Task: estimate the PET-OMat-S (machine-learned potential) result for Ba3W2O9 (space group R-3m, no. 166).
Answer: mean atomic volume 14.9 Å³ per atom
In experiments on Ba3W2O9 (R-3c), the volume is 14.80 Å³/atom (diffraction).

Task: estimate the rev-vdW-DF2 result for ordered Hf0.8Zr0.2S1.2Se0.8 (space group P3m1, no. 156) (at 2 GPa).
Answer: m_e* 0.49 m_0

Task: estimate the PET-OMAD-S (machine-learned potential) result for Li3AgSc4Se8 (space group P-3m1) (on the lattice of Li3AgLu4Se8).
Answer: compression modulus 38 GPa

Q: What does r2SCAN give for V2Se3 (space group R-3, no. 148)?
A: The magnetic moment per atom is 0.78 μB per atom.

Task: estimate the r2SCAN result for NaBaCdAs (space group P4/nmm, no. 129) (remark: without LO-TO splitting).
Answer: ω_max(Γ) 145 cm-1

Task: estimate the BEEF-vdW result for tetragonal InTe (space group I4/mcm) (+1.6% uniaxial strain along [001]).
Answer: mean atomic volume 35.6 Å³ per atom
Experiment gives unstrained InTe (Fm-3m) a volume of 29.22 Å³/atom (diffraction).

Q: What does rev-vdW-DF2 give for NbWTi2Te8 (space group Pmm2)?
A: The mean atomic volume is 26.6 Å³ per atom.

Q: What does HSE06+D3 give for C7H6Bi2 (space group P2_1, no. 4) (remark: doubtful)?
A: The direction-averaged hole mass m_h (harmonic mean) is 0.856 m_0.

Task: estimate the PET-OMat-S (machine-learned potential) result for VPdAu (space group Pmmm, no. 47) (-1% uniaxial strain along [001]).
Answer: elastic strain energy 0.871 meV/atom and applied uniaxial stress (σ > 0 for tension) -1.854 GPa

Task: estimate the r2SCAN+SOC result for Hf4MoN4 (space group I4/m, no. 87) (on the lattice of Hf4ZrN4).
Answer: density of electronic states g(E) within roughly 0.2 eV on either side of the Fermi level 0.262 states/eV per atom

Task: estimate the r2SCAN result for CsNaVF2Br4 (space group I-4m2, no. 119).
Answer: formation energy per atom -2.05 eV per atom

Q: What does rVV10 give for TiVPt2Se8 (space group P2/m, no. 10)?
A: The mean atomic volume is 22.2 Å³ per atom.

Q: What does HSE06 give for Nb2TaMo (space group Fm-3m, no. 225) (on the lattice of Nb2WMo)?
A: The theoretical energy band gap is 0.00 eV.

Task: estimate the TASK result for In4B3As7 (space group R3m, no. 160).
Answer: density of electronic states g(E) within roughly 0.4 eV on either side of the Fermi level 0.043 states/eV per atom

Q: What does PBEsol give for Ac2SeTeCl2 (space group P-3m1, no. 164) (remark: doubtful)?
A: The static dielectric constant κ is 30.1.

Task: estimate the DD-r2SCANH result for SnO2 (space group Fd-3m) (-1.2% uniaxial strain along [110]).
Answer: theoretical energy band gap 5.09 eV
As measured, unstrained SnO2 (P42/mnm) has a band gap of 3.6 eV (300 K, optical).

Q: What does rSCAN give for GaBN2 (space group Aem2) (remark: doubtful: it includes the strain energy of another functional's geometry)?
A: The formation energy per atom is -0.75 eV per atom.

Task: estimate the PET-OMat-S (machine-learned potential) result for Cs2CrBr6 (space group Fm-3m, no. 225) (+1% uniaxial strain along [110]).
Answer: mean atomic volume 36.8 Å³ per atom

Q: What does PBEsol give for Ti2WAl2 (space group P4/mbm, no. 127)?
A: The theoretical density is 7.060 g cm⁻³, the mean nearest-neighbour (NN) spacing is 2.547 Å, the a is 6.843 Å, the c-axis length is 3.351 Å and the average distance from the Al site to its first coordination shell is 2.488 Å.

Q: What does PBEsol give for K2PdO2 (space group Cmc21)?
A: The mean atomic volume is 16.3 Å³ per atom.

Task: estimate the r2SCAN result for Al5Ga3N4As4 (space group R3m).
Answer: theoretical density 4.483 g cm⁻³, mean nearest-neighbour (NN) spacing 2.085 Å, a 3.552 Å, c-axis length 71.19 Å and average distance from the Al site to its first coordination shell 2.125 Å

Q: What does LDA give for YSn2 (space group Cmcm, no. 63) (-1.2% biaxial strain in the (001) plane)?
A: The mean atomic volume is 24.4 Å³ per atom.

Q: What does r2SCAN give for Li2ZnBr2I2 (space group P1, no. 1)?
A: The formation energy per atom is -1.38 eV per atom.

Task: estimate the r2SCAN result for Y5LiIn4 (space group P4/mmm, no. 123) (at 4 GPa).
Answer: mean atomic volume 24.6 Å³ per atom